Simulation summary

We ran r2SCAN+U on MnIr2O5 (space group C2/c) and found that its largest atomic moment is 3.82 μB, its magnetisation is 0.00 T, its size of the spin polarisation at Fermi level is 0.00 % and its lead of parallel spins over the best other order is -11 meV per magnetic atom.
When Mg3O2Se (space group Imm2) is calculated with r2SCAN+rVV10, the magnetic moment is 0.00 μB per atom.
When cubic Laves phase YFe2 is calculated with r²SCAN, the formation energy is 0.04 eV per atom.
When Na6Co2O5 (space group P4_2/mnm) is calculated with r2SCAN+U, the density is 2.92 g/cm³ and the energy above competing phases is 49 meV/atom.
We ran r²SCAN on SrNb (space group Pbcm) and found that its density is 4.15 g/cm³, its energy above competing phases is 45 meV/atom, its cohesive energy is 4.07 eV/atom and its states at Fermi level is 0.94 per eV per atom.
We ran r²SCAN on the (100) surface of NbWO4 (space group P21) and found that its ionization energy is 4.15 eV.
When Cs2IF (space group P4/nmm) is calculated with r²SCAN, the formation energy is -2.32 eV per atom.
When indium antimonate (space group P2_1/c) (no spin) is calculated with r²SCAN, the density is 6.94 g/cm³ and the cohesive energy is 4.43 eV/atom. Measurements on InSbO4 (monoclinic) find a density of 6.89 g/cm³.
When AgVI3 (space group R3c) is calculated with r2SCAN+U+rVV10, the volume is 30.9 Å³ per atom.
When cesium strontium iodide (space group Pnma) is calculated with diffusion Monte Carlo on cohesion (with LDA's fixed nodes), the cohesive energy by diffusion Monte Carlo is 3.27 eV per atom.
When LaFeGeH (space group P4/nmm) (double counting: fixed, bands: pbesol, kelvin: 600) is calculated with PBEsol+DMFT at 600 K with a fixed double counting, the magnetic ions' share of the states at the poorer edge of the gap by DMFT, taken as 0 if there is no gap or a wide band sets it is 0.00 %.
When Mn2Cu (space group I4/mmm) is calculated with r²SCAN, the largest atomic moment is 3.72 μB, the magnetisation is 0.00 T, the size of the spin polarisation at Fermi level is 0.00 % and the lead of parallel spins over the best other order is -328 meV per magnetic atom.
We ran r2SCAN+U+rVV10 on MnFeGeO4 (space group Pnma) and found that its calculated band gap is 1.39 eV.
We ran r²SCAN on Ba2Sr3Ga3Pa3TiO18 (space group P3) and found that its volume is 14.2 Å³ per atom.
When MgSi7As2 (space group I-4m2) is calculated with r2SCAN+rVV10, the shear modulus is 47 GPa and the Young's modulus is 120 GPa.
When Mn2SiO4 (space group I-42d) is calculated with r²SCAN, the volume is 12.2 Å³ per atom. When Mn2SiO4 (Pnma) is measured, the volume is 11.61 Å³/atom (diffraction).